DFT results

We ran SevenNet-0 (machine-learned potential) on rhombohedral CoAgNi₅ [R3m, rhombohedral] and found that its incompressibility is 165 GPa. We ran DFT (PBEsol) on cubic W₂CrMn [Fm3̄m, cubic] (fixed Nb₂CrMn cell) and found that its incompressibility is 230 GPa. We ran vdW-DF2 on trigonal In₂Al₄As₃Bi₃ [P3m1, trigonal] and found that its incompressibility is 35 GPa. When monoclinic RuCo₂NiGe₄ [Pm, monoclinic] is calculated with MACE-MPA-0 (machine-learned potential), the incompressibility is 141 GPa. We ran DFT (PBEsol) on cubic MnCu₂Ga [F4̄3m, cubic] and found that its incompressibility is 140 GPa. We ran DFT (PBEsol) on cubic barium silicofluoride [Fm3̄m, cubic] and found that its incompressibility is 49 GPa. We ran hybrid DFT (HSE06) on hexagonal TaFeAs [P6̄2m, hexagonal] (remark: doubtful: it relaxed to a cell whose proportions differ from the given one's by over 8%) and found that its incompressibility is 155 GPa. We ran MACE-MPA-0 (machine-learned potential) on tetragonal NiAl₇ [I4/mmm, tetragonal] and found that its incompressibility is 98 GPa. We ran DFT (r2SCAN) on tetragonal HfFe₂In [P4/mmm, tetragonal] (remark: doubtful) and found that its incompressibility is 106 GPa. We ran SevenNet-l3i5 (machine-learned potential) on tetragonal Hf₂VAl [P4/mmm, tetragonal] and found that its incompressibility is 131 GPa. Measurements on CO (P63/mmc) find a bulk modulus of 1.338 GPa (single crystal, 67.6 K, adiabatic). We ran rev-vdW-DF2 on cubic carbon monoxide [Fm3̄m, cubic] and found that its incompressibility is 177 GPa. We ran DFT (PBEsol) on tetragonal CaAuZn₂Ga [I4mm, tetragonal] and found that its incompressibility is 73 GPa.